Simulation summary

We ran PBE+D3(BJ) on Ag (-3% biaxial strain in the (001) plane, other dimensions held) and found that its mean density of states in a window of roughly ±0.2 eV centred on E_F is 0.252 states/eV per atom, its avg. Fermi velocity v_F is 14.48 10⁵ m/s, its direction-averaged Drude plasma frequency is 9.432 eV, its ω_p (basal plane) is 9.428 eV, its Drude plasma energy ħω_p along the c axis is 9.441 eV and its product of resistivity and electron mean free path, averaged over directions is 8.137 10⁻¹⁶ Ω m². Experimentally, unstrained Ag (Fm-3m) has a plasma energy of 9.12 eV (Drude model), a plasma energy of 9.2 eV (optical constants) and a plasma energy of 9.02 eV (Drude fit to optical data). When WGeSi (space group P4/nmm) is calculated with GGA-PBE, the mean density of states in a window of roughly ±0.2 eV centred on E_F is 0.166 states/eV per atom. When NiCuSn2 (space group P-3m1, trigonal) (on the lattice of AuCuSn2) is calculated with GGA-PBE, the mean density of states in a window of roughly ±0.2 eV centred on E_F is 0.569 states/eV per atom and the avg. Fermi velocity v_F is 6.610 10⁵ m/s. When AlB2-type NbB2 is calculated with DFT-LDA, the mean density of states in a window of roughly ±0.2 eV centred on E_F is 0.340 states/eV per atom and the avg. Fermi velocity v_F is 8.241 10⁵ m/s. We ran rev-vdW-DF2 on rock-salt LaS (space group Fm-3m, cubic) (+2% biaxial strain in the (001) plane) and found that its mean density of states in a window of roughly ±0.2 eV centred on E_F is 0.612 states/eV per atom, its avg. Fermi velocity v_F is 6.510 10⁵ m/s, its direction-averaged Drude plasma frequency is 5.530 eV, its ω_p (basal plane) is 5.447 eV, its Drude plasma energy ħω_p along the c axis is 5.693 eV and its product of resistivity and electron mean free path, averaged over directions is 11.53 10⁻¹⁶ Ω m². We ran MS2 on hcp Cd (space group P63/mmc) and found that its mean density of states in a window of roughly ±0.2 eV centred on E_F is 0.214 states/eV per atom and its avg. Fermi velocity v_F is 14.53 10⁵ m/s. When Al (+1% uniaxial strain along [110], other dimensions held) is calculated with GGA-PBEsol, the mean density of states in a window of roughly ±0.2 eV centred on E_F is 0.388 states/eV per atom, the avg. Fermi velocity v_F is 14.91 10⁵ m/s, the direction-averaged Drude plasma frequency is 12.45 eV, the product of resistivity and electron mean free path, averaged over directions is 5.003 10⁻¹⁶ Ω m², the E(ε) − E(0) is 0.934 meV per atom and the σ_uniaxial (tensile > 0) is 1.578 GPa. Experimentally, unstrained Al (Fm-3m) has a plasma energy of 14.98 eV and a product of resistivity and mean free path of 7.6 10⁻¹⁶ Ω m² (single crystal, by Fuchs' model, residual resistivity against thickness). When AuSn3 (space group Pm-3m) (on the lattice of AuCu3) is calculated with GGA-PBEsol, the mean density of states in a window of roughly ±0.2 eV centred on E_F is 0.299 states/eV per atom and the avg. Fermi velocity v_F is 12.44 10⁵ m/s. We ran GGA-PBE on gamma-TiCu (+3% biaxial strain in the (001) plane) and found that its mean density of states in a window of roughly ±0.2 eV centred on E_F is 0.619 states/eV per atom, its avg. Fermi velocity v_F is 3.603 10⁵ m/s, its E(ε) − E(0) is 11.36 meV per atom and its average of the two in-plane principal stresses (tension taken as positive) is 4.937 GPa. We ran GGA-PBE on B19 MoIr (space group Pmma, orthorhombic) and found that its mean density of states in a window of roughly ±0.2 eV centred on E_F is 0.699 states/eV per atom and its avg. Fermi velocity v_F is 5.557 10⁵ m/s. We ran WC on white tin (Sn) (+0.8% biaxial strain in the (001) plane) and found that its mean density of states in a window of roughly ±0.2 eV centred on E_F is 0.481 states/eV per atom, its avg. Fermi velocity v_F is 12.95 10⁵ m/s, its direction-averaged Drude plasma frequency is 9.074 eV, its ω_p (basal plane) is 9.358 eV, its Drude plasma energy ħω_p along the c axis is 8.476 eV and its product of resistivity and electron mean free path, averaged over directions is 8.384 10⁻¹⁶ Ω m². We ran GGA-PBEsol on Cu3Au-type Pt3Sn (+2% biaxial strain in the (001) plane) and found that its mean density of states in a window of roughly ±0.2 eV centred on E_F is 0.274 states/eV per atom, its avg. Fermi velocity v_F is 3.428 10⁵ m/s, its direction-averaged Drude plasma frequency is 2.417 eV, its ω_p (basal plane) is 2.324 eV, its Drude plasma energy ħω_p along the c axis is 2.593 eV and its product of resistivity and electron mean free path, averaged over directions is 33.19 10⁻¹⁶ Ω m². When delta′-NbN (space group P63/mmc) (at 12 GPa) is calculated with PW91, the mean density of states in a window of roughly ±0.2 eV centred on E_F is 0.190 states/eV per atom and the avg. Fermi velocity v_F is 4.941 10⁵ m/s. When WMo3 (space group P4/mmm, tetragonal) is calculated with PW91, the mean density of states in a window of roughly ±0.2 eV centred on E_F is 0.555 states/eV per atom and the avg. Fermi velocity v_F is 4.670 10⁵ m/s. When SnTe (space group R-3m, rhombohedral) (on the lattice of GeTe) is calculated with WC (remark: doubtful), the mean density of states in a window of roughly ±0.2 eV centred on E_F is 0.112 states/eV per atom. We ran DFT-LDA on A15 Ti3Ir (space group Pm-3n) and found that its mean density of states in a window of roughly ±0.2 eV centred on E_F is 1.343 states/eV per atom. When Zr2HfCN2 (space group P-3m1, trigonal) is calculated with r²SCAN, the mean density of states in a window of roughly ±0.2 eV centred on E_F is 0.270 states/eV per atom, the direction-averaged Drude plasma frequency is 6.436 eV, the ω_p (basal plane) is 6.786 eV, the Drude plasma energy ħω_p along the c axis is 5.672 eV, the product of resistivity and electron mean free path, averaged over directions is 10.17 10⁻¹⁶ Ω m² and the ρλ figure of merit for basal-plane transport is 9.237 10⁻¹⁶ Ω m². When D022-TiGa3 (space group I4/mmm) (-0.5% biaxial strain in the (001) plane) is calculated with GGA-PBEsol, the mean density of states in a window of roughly ±0.2 eV centred on E_F is 0.345 states/eV per atom, the avg. Fermi velocity v_F is 5.699 10⁵ m/s, the direction-averaged Drude plasma frequency is 4.662 eV, the ω_p (basal plane) is 4.849 eV, the Drude plasma energy ħω_p along the c axis is 4.265 eV and the product of resistivity and electron mean free path, averaged over directions is 14.50 10⁻¹⁶ Ω m². We ran GGA-PBEsol on anti-CdI2-type Ag2F (+2% uniaxial strain along [1-100]) and found that its mean density of states in a window of roughly ±0.2 eV centred on E_F is 0.125 states/eV per atom, its direction-averaged Drude plasma frequency is 4.692 eV, its product of resistivity and electron mean free path, averaged over directions is 22.72 10⁻¹⁶ Ω m², its E(ε) − E(0) is 1.244 meV per atom and its σ_uniaxial (tensile > 0) is 1.362 GPa. When Ni3Si (space group Pm-3m, cubic) is calculated with DFT-LDA (remark: doubtful: the average over energy may be far from the value at the Fermi level itself, and can even change the other way), the mean density of states in a window of roughly ±0.2 eV centred on E_F is 0.521 states/eV per atom and the avg. Fermi velocity v_F is 1.547 10⁵ m/s. When TaZn2 (space group Fd-3m, cubic) is calculated with GGA-PBEsol, the mean density of states in a window of roughly ±0.2 eV centred on E_F is 0.404 states/eV per atom, the direction-averaged Drude plasma frequency is 3.939 eV and the product of resistivity and electron mean free path, averaged over directions is 15.49 10⁻¹⁶ Ω m². When ZrHfN2 (space group R-3m, rhombohedral) is calculated with GGA-PBEsol, the mean density of states in a window of roughly ±0.2 eV centred on E_F is 0.309 states/eV per atom, the avg. Fermi velocity v_F is 8.687 10⁵ m/s, the polycrystalline shear modulus in the Voigt-Reuss-Hill approximation is 165.9 GPa, the aggregate Young's modulus Y (VRH) is 415.2 GPa, the C11 is 489.7 GPa and the C12 is 155.1 GPa. We ran BLYP on α-NbPd3 and found that its mean density of states in a window of roughly ±0.2 eV centred on E_F is 0.501 states/eV per atom and its avg. Fermi velocity v_F is 4.546 10⁵ m/s. We ran r²SCAN on fcc Ir (space group Fm-3m) (+3.6% uniaxial strain along [001], other dimensions held) and found that its mean density of states in a window of roughly ±0.2 eV centred on E_F is 0.931 states/eV per atom, its avg. Fermi velocity v_F is 7.826 10⁵ m/s, its direction-averaged Drude plasma frequency is 10.37 eV, its ω_p (basal plane) is 10.30 eV, its Drude plasma energy ħω_p along the c axis is 10.50 eV and its product of resistivity and electron mean free path, averaged over directions is 3.834 10⁻¹⁶ Ω m². Experiment gives Ir (Fm-3m) a product of resistivity and mean free path of 3.8 10⁻¹⁶ Ω m² (film, 295 K, by Fuchs' model, Fuchs-Sondheimer fit of resistivity against thickness). When 211 MAX phase Nb2AlC (+3.6% uniaxial strain along [0001]) is calculated with r²SCAN, the mean density of states in a window of roughly ±0.2 eV centred on E_F is 0.367 states/eV per atom, the E(ε) − E(0) is 14.00 meV per atom and the σ_uniaxial (tensile > 0) is 8.761 GPa. We ran PBE+D3 on fluorite-type AuIn2 (-0.8% biaxial strain in the (001) plane) and found that its mean density of states in a window of roughly ±0.2 eV centred on E_F is 0.348 states/eV per atom, its avg. Fermi velocity v_F is 11.51 10⁵ m/s, its E(ε) − E(0) is 0.388 meV per atom and its average of the two in-plane principal stresses (tension taken as positive) is -0.446 GPa. We ran r²SCAN on TaAgCuAl (space group P4mm, tetragonal) and found that its mean density of states in a window of roughly ±0.2 eV centred on E_F is 0.285 states/eV per atom and its avg. Fermi velocity v_F is 6.685 10⁵ m/s. When AlRu (space group P63/mmc, hexagonal) is calculated with GGA-PBEsol, the mean density of states in a window of roughly ±0.2 eV centred on E_F is 0.552 states/eV per atom, the avg. Fermi velocity v_F is 5.748 10⁵ m/s, the polycrystalline shear modulus in the Voigt-Reuss-Hill approximation is 108.1 GPa, the aggregate Young's modulus Y (VRH) is 276.2 GPa, the C11 is 325.2 GPa and the C12 is 115.4 GPa. In the lab, AlRu (Pm-3m) shows a shear modulus of 106 GPa (polycrystal, experimental column of Table 8). In the lab, AlRu (B2, Pm-3m) shows a Young's modulus of 267 GPa. We ran WC on WRu2Al (space group Fm-3m, cubic) and found that its mean density of states in a window of roughly ±0.2 eV centred on E_F is 0.981 states/eV per atom and its avg. Fermi velocity v_F is 2.572 10⁵ m/s. When AuCu3-type ScGa3 (-2.25% biaxial strain in the (111) plane) is calculated with GGA-PBE, the mean density of states in a window of roughly ±0.2 eV centred on E_F is 0.434 states/eV per atom, the E(ε) − E(0) is 8.463 meV per atom and the average of the two in-plane principal stresses (tension taken as positive) is -3.375 GPa. When CaPb3 (space group Pm-3m, cubic) is calculated with r2SCAN+SOC, the mean density of states in a window of roughly ±0.2 eV centred on E_F is 0.386 states/eV per atom. When VWCN (space group P3m1, trigonal) is calculated with GGA-PBE, the mean density of states in a window of roughly ±0.2 eV centred on E_F is 0.202 states/eV per atom and the avg. Fermi velocity v_F is 2.749 10⁵ m/s.